Calculated properties

1. MgFe₂PtO₆ (space group #146): r2SCAN+U calculated bandgap energy 2.02 eV
2. SrCdSn₂O₆ (space group #148): HSE06 calculated minimum direct band gap 3.31 eV
3. ZnIn₂SnAs₄ (space group #82): rev-vdW-DF2 net magnetic moment μ 0.00 Bohr magnetons per atom
4. BiInSe (space group #62): r2SCAN+rVV10 V/N 30.7 Å³ per atom
5. CdGe₂Te₂Br₂ (space group #164): r²SCAN net magnetic moment μ 0.00 Bohr magnetons per atom
6. Ca₂PrAs₂Br (space group #164), temperature: 300, mass of: Br, mass: 20.0: Boltzmann equation in r2SCAN+rVV10, with Br's mass set to 20 coherence fraction κ_C/(κ_P + κ_C) at 300 K from r2SCAN BTE calculations with one element's mass modified 3.18 %, relative weight of four-phonon processes in the scattering of heat-conducting phonons at 300 K after changing the mass of one atomic species (r2SCAN Boltzmann transport) 12.1 %, mean free path above which phonons carry half of the heat at 300 K (Boltzmann transport equation, r²SCAN, altered mass for one element) 14.4 nm, κ_ph,a (300 K, r2SCAN BTE, modified mass for one atomic species) 4.02 W/m-K, κ_L along b at 300 K (r2SCAN, phonon BTE, modified mass for one element) 4.02 W/m-K, lattice thermal conductivity along the c axis at 300 K (BTE, r2SCAN, one element's mass modified) 1.70 W/m-K
7. TaSi₂ (tantalum disilicide) (space group #180): a learned potential, quasi-harmonic to first order, on a structure that the potential relaxed and DFT didn't direction-averaged linear CTE at 300 K (MLIP) 7.0 10⁻⁶/K, average coefficient of linear thermal expansion between 300 and 1000 K from a machine-learned interatomic potential 7.7 10⁻⁶/K, Grüneisen γ (300 K, ML potential) 1.60, thermal pressure coefficient αK_T at 300 K (MLIP) 4.00 MPa/K, linear thermal expansion coefficient along the a axis at 300 K from a machine-learning potential 7.1 10⁻⁶/K, b-axis CTE at 300 K (ML potential) 7.1 10⁻⁶/K; vs measured: linear thermal expansion coefficient = 8.8 10⁻⁶/K (298 K), linear thermal expansion coefficient = 8.9 10⁻⁶/K (hexagonal, in the basal plane, 293 to 1273 K)
8. TiTaC₂ (space group #131): r²SCAN V/N 10.7 Å³ per atom
9. TaFeB3 (space group Cmcm): r²SCAN rigidity modulus 213 GPa, Young's modulus of elasticity 505 GPa
10. SrO₃ (space group #41): r²SCAN bulk modulus B_0 65 GPa
11. MoRu₃B₈ (space group #25), spin-orbit: if heavy: isotropic Eliashberg theory in r2SCAN r2SCAN superconducting transition temperature from isotropic Eliashberg theory including any spin-orbit correction 0.0 K
12. MgGe₂B₁₂ (space group #74): r2SCAN+rVV10 formation energy per atom -0.01 eV per atom
13. BaInO₃ (space group #221): r²SCAN bulk modulus B_0 118 GPa
14. Mg₃InGaTe₄ (space group #119): r2SCAN+rVV10 formation energy per atom -0.74 eV per atom
15. Ag2ZnSnS4 (space group Pm): HSE06 calculated minimum direct band gap 1.43 eV
16. Cd₂Si₂AsP₃ (space group #5): strained cells' levels (r2SCAN, without spin-orbit coupling) DP constant for holes 0.9 eV
17. ZrOS (zirconium oxysulfide) (space group #166): HSE06 birefringence at 193 nm from the HSE06 band structure 0.305, index of refraction at λ = 193 nm (HSE06) 2.28
18. V2S5 (space group P1), (111) surface: r²SCAN surface energy σ 0.21 J m⁻²
19. Bi₆PoO₁₂ (space group #148), temperature: 900, bands: hse06, carriers: electrons, doping: 19: strained cells' stresses (r2SCAN) longitudinal modulus used as AMSET input 105 GPa
20. Ta₃N₂ (space group #166): r2SCAN+rVV10 V/N 12.2 Å³ per atom
21. Ac₂Ge₂O₇ (space group #227): r²SCAN rigidity modulus 76 GPa, Young's modulus of elasticity 198 GPa
22. kappa-aluminum oxide: r²SCAN mass per unit volume 3.77 g/cm3, energy relative to competing phases 25 meV per atom, cohesive energy of the solid 6.42 eV per atom; vs measured: density = 3.72 g/cm³ (κ); Al2O3 (corundum, R-3c): cohesive energy = 731 kcal/mol
23. Cu2GaAlSe4 (space group P2221): r²SCAN V/N 21.7 Å³ per atom
24. Sc₄AsSe₃ (space group #164): GGA-PBEsol net magnetic moment μ 0.00 Bohr magnetons per atom
25. MgGa₂O₄ (magnesium gallate) (space group #74): r²SCAN V/N 10.2 Å³ per atom
26. MgTiN₂ (space group #166): r²SCAN highest Γ-point phonon frequency without LO–TO splitting 698 1/cm
27. Ba₂AgO₄ (space group #139), spin-orbit: if heavy: linear response in r2SCAN electron-phonon mass enhancement parameter λ 0.24
28. CaSnN₂ (space group #166): HSE06 calculated bandgap energy 2.77 eV; vs measured: band gap = 2.3 eV (UV-vis diffuse reflectance)
29. GaAlF6 (space group R-3): r²SCAN mass per unit volume 3.94 g/cm3, energy relative to competing phases 4 meV per atom, cohesive energy of the solid 4.84 eV per atom
30. Mg₅ZrTa₂N₈ (space group #1): HSE06 calculated bandgap energy 2.34 eV
31. LiFeF₄ (space group #14): r2SCAN+U mass per unit volume 3.53 g/cm3, energy relative to competing phases 9 meV per atom
32. TbMoN₃ (space group #80): HSE06 (remark: 4f levels left out) calculated minimum direct band gap 1.71 eV